| formula | symmetry | system | method | remark | volume [A^3/atom] | experimental value |
|---|---|---|---|---|---|---|
| ordered FeAsTe0.5Se0.5 | #2 | - | PET-OMat-S (machine-learned potential) | - | 17.1 | - |
| C18H18Cl2N2O2 | #2 | (010) biaxial strain, ε = -2% | r2SCAN+rVV10 | - | 9.4 | unstrained C18H18Cl2N2O2 (P-1): volume 10.47 Å³/atom (295 K, diffraction) |
| C28H22O2S4 | #14 | P = 2 GPa | LDA | - | 9.0 | C28H22O2S4 (P21/c) at ambient pressure: volume 10.96 Å³/atom (173 K, diffraction) |
| Mg2RhAl3 intermetallic | #166 | P = 10 GPa | r2SCAN | - | 15.3 | - |
| Tl2O (thallium(I) oxide) | #166 | - | PET-MAD-S 1.6+D3(BJ) (machine-learned potential) | - | 23.0 | volume 22.51 Å³/atom (diffraction) |
| NbAg7 intermetallic | #225 | - | PBEsol | - | 16.9 | - |
| Ti4CoAg8Al3 | P4/mmm | at 8 GPa | HSE06 | - | 15.7 | - |
| MgMnCuPt intermetallic | #216 | - | HSE06 | not the ground state | 15.3 | - |
| SnZrSSe3 | #8 | (100) biaxial strain, ε = +1.6% | rev-vdW-DF2 | - | 26.1 | - |
| BaCu4Sb2 (barium copper antimonide) | #166 | - | PET-MAD-S 1.6 (machine-learned potential) | - | 20.4 | - |
| C12H12Cl4N2Pd | #2 | - | r2SCAN+D3(BJ) | - | 11.4 | volume 11.74 Å³/atom (193 K, diffraction) |
| Mg3La3NiPd2 intermetallic | #189 | - | r2SCAN+rVV10 | - | 23.2 | - |
| LaRhTl4Si2 | P4/mmm | - | r2SCAN+SOC | - | 23.7 | - |
| In2Cu2Sn3 | I4/mmm | - | PET-OMat-S (machine-learned potential) | - | 22.4 | - |
| fergusonite lutetium niobate | #15 | - | HSE06 | - | 11.9 | - |
| C6H10ClNPbS2 | P-1 | - | rVV10 | doubtful: it relaxed to a cell whose proportions differ from the given one's by over 8% | 11.7 | - |
| ordered TiTe1.25S0.75 | #8 | - | rVV10 | - | 25.3 | - |
| PtPdIn4 intermetallic | #123 | - | r2SCAN | - | 21.9 | - |
| ZnAg2SiSSe3 | #8 | ordered, space group Cm, 50% unlike pairs | r2SCAN | - | 23.3 | - |
| Ni3Se2 (trinickel diselenide) | #63 | - | vdW-DF3-opt2 | - | 13.8 | Ni3Se2 (R32): volume 15.21 Å³/atom (diffraction) |
| POCl3 | #31 | - | rev-vdW-DF2 | doubtful: two programs disagree under rev-vdW-DF2 | 27.7 | - |
| Li7In intermetallic | #2 | - | PBEsol | - | 18.7 | - |
| La2Rh3Ag intermetallic | #166 | - | vdW-DF3-opt1 | - | 19.2 | - |
| Au2CuBi | Fm-3m | - | WC | - | 18.8 | - |